When a neutral selenium-on-tellurium antisite (SeTe) (site 1 of 3) in ordered WSe1.25Te0.75 (P1) (24-atom cell) is calculated with HSE06@PBE, the theoretical maximum bandgap in the neighbourhood of the Fermi energy is 1.314 eV and the theoretical HOMO-LUMO energy gap ΔEHL is 1.314 eV.
Experimentally, TiBaO3 (P4mm) has a band gap of 3.2 eV. When TiBaO3 (Amm2) is calculated with HSE06 hybrid DFT, the theoretical maximum bandgap in the neighbourhood of the Fermi energy is 3.853 eV and the theoretical HOMO-LUMO energy gap ΔEHL is 3.853 eV.
We ran DFT (PBE) on Ba2PCl (R-3m) and found that its theoretical maximum bandgap in the neighbourhood of the Fermi energy is 1.338 eV and its theoretical HOMO-LUMO energy gap ΔEHL is 1.338 eV.
Experimentally, Ga4As3P (alloy, F-43m) has a band gap of 1.72 eV (film, photoluminescence). When a neutral As-on-P antisite in Ga4As3P (P-43m) (32-atom cell) is calculated with DFT-LDA, the theoretical maximum bandgap in the neighbourhood of the Fermi energy is 0.299 eV and the theoretical HOMO-LUMO energy gap ΔEHL is 0.299 eV.